MS2 predicts that Pt2Tm (Fd-3m, #227) has a mean atomic volume of 17.8 Å³ per atom. Experiment gives Pt2Tm (Fd-3m) a volume of 17.97 Å³/atom (diffraction). PBEsol predicts that CrCl2 (Pnnm) has a mean atomic volume of 21.6 Å³ per atom. As measured, it has a volume of 22.88 Å³/atom (diffraction). RPBE gives calciotantite (Ta4CaO11) a mean atomic volume of 13.4 Å³ per atom. In experiments on it, the volume is 12.81 Å³/atom (diffraction). rev-vdW-DF2 predicts that Mg7Si4O16H2 (C2, #5) has a mean atomic volume of 9.4 Å³ per atom. Experimentally, Mg7Si4O16H2 (Pmma) has a volume of 9.28 Å³/atom (diffraction). LDA predicts that GdB6 (Pm-3m, #221) has a mean atomic volume of 9.5 Å³ per atom. Measurements on it find a volume of 9.93 Å³/atom (diffraction). optB88-vdW predicts that orthorhombic PdS2 (Pbca, #61) has a mean atomic volume of 19.7 Å³ per atom. As measured, PdS2 (Pbca) has a volume of 18.99 Å³/atom (diffraction). r²SCAN+D3 predicts that apatite Ca5P3O12F has a mean atomic volume of 12.2 Å³ per atom. As measured, Ca5P3O12F (P63/m) has a volume of 12.55 Å³/atom (diffraction). SCAN predicts that BaIn2O4 (P21/c) has a mean atomic volume of 14.7 Å³ per atom. In experiments on it, the volume is 14.68 Å³/atom (diffraction). r²SCAN+D3 gives romarchite (SnO) a mean atomic volume of 17.2 Å³ per atom. Experimentally, it has a volume of 17.46 Å³/atom (diffraction). BLYP gives β-SrCN2 a mean atomic volume of 18.0 Å³ per atom. As measured, it has a volume of 17.12 Å³/atom (293 K, diffraction). revPBE predicts that Tb3Fe5O12 (Ia-3d) has a mean atomic volume of 12.3 Å³ per atom. Experiment gives Tb3Fe5O12 (Ia-3d) a volume of 12.02 Å³/atom (diffraction). revPBE+D3 predicts that CrCl3 (C2/m, #12) (remark: D3 may have made this false) has a mean atomic volume of 21.5 Å³ per atom. Measurements on CrCl3 (P3212) find a volume of 22.60 Å³/atom (diffraction). AM05 predicts that diaoyudaoite (Al11NaO17) has a mean atomic volume of 10.7 Å³ per atom. In the lab, it shows a volume of 10.53 Å³/atom (diffraction). LAK gives CsCl-type MgY a mean atomic volume of 28.4 Å³ per atom. Experiment gives it a volume of 27.65 Å³/atom (diffraction). rev-vdW-DF2 predicts that PdMn (Pm-3m, #221) has a mean atomic volume of 14.2 Å³ per atom. Measurements on it find a volume of 15.63 Å³/atom (diffraction). PET-OMATPES (a learned potential that was trained on r²SCAN), at its own relaxed structure and not DFT's predicts that Fe3Y (R-3m, #166) has a mean atomic volume of 15.7 Å³ per atom. LDA predicts that A15 AuNb3 has a mean atomic volume of 17.0 Å³ per atom. When it is measured, the volume is 17.56 Å³/atom (diffraction). MS2 predicts that orthorhombic ZnSiN2 (Pna21, #33) has a mean atomic volume of 10.2 Å³ per atom. OFR2 gives olivine ZnTm2S4 a mean atomic volume of 22.6 Å³ per atom. In experiments on it, the volume is 23.21 Å³/atom (diffraction). PBE predicts that L12 Rh3Zr has a mean atomic volume of 15.5 Å³ per atom. Experiment gives it a volume of 15.06 Å³/atom (diffraction). r²SCAN+D4 gives InHg7S6Cl5 (P-1, #2) a mean atomic volume of 25.5 Å³ per atom. In experiments on it, the volume is 25.02 Å³/atom (293 K, diffraction). HSE06 gives KOs2O6 (Fd-3m) a mean atomic volume of 14.2 Å³ per atom. Experimentally, KOs2O6 (Fd-3m) has a volume of 14.25 Å³/atom (diffraction). HSEsol predicts that Fe4Bi2O9 (Pbam, #55) has a mean atomic volume of 13.2 Å³ per atom. In the lab, it shows a volume of 13.34 Å³/atom (diffraction). AM05 gives enargite-type Cu3PS4 a mean atomic volume of 16.8 Å³ per atom. In the lab, Cu3PS4 (Pmn21) shows a volume of 17.52 Å³/atom (diffraction). rVV10 gives 3C-SiC (F-43m, #216) a mean atomic volume of 10.6 Å³ per atom. Experimentally, SiC (F-43m) has a volume of 10.35 Å³/atom (diffraction). r²SCAN gives cyanospinel K2ZnC4N4 a mean atomic volume of 22.2 Å³ per atom. When K2ZnC4N4 (Fd-3m) is measured, the volume is 22.41 Å³/atom (diffraction). HSE06+D3 gives InSmBa2Se5 (Cmc21, #36) a mean atomic volume of 28.7 Å³ per atom. In experiments on InSmBa2Se5 (Cmc21), the volume is 29.67 Å³/atom (153 K, diffraction). r²SCAN, at 300 K with vibrations gives RhAs3 (Im-3, #204) a mean atomic volume of 19.3 Å³ per atom. When it is measured, the volume is 18.86 Å³/atom (diffraction). r²SCAN gives CdGdCsSe3 (Cmcm, #63) a mean atomic volume of 32.5 Å³ per atom. Experimentally, it has a volume of 31.48 Å³/atom (153 K, diffraction). PBE gives defect stannite In2HgTe4 a mean atomic volume of 36.9 Å³ per atom. When In2HgTe4 (I-4) is measured, the volume is 33.81 Å³/atom (diffraction). vdW-DF3-opt2 predicts that cubic Laves phase Ir2Nd has a mean atomic volume of 18.6 Å³ per atom. Experimentally, it has a volume of 18.33 Å³/atom (diffraction). r²SCAN+rVV10 gives CdBiO2Cl (P21/m, #11) a mean atomic volume of 18.5 Å³ per atom. In experiments on it, the volume is 18.65 Å³/atom (293 K, diffraction).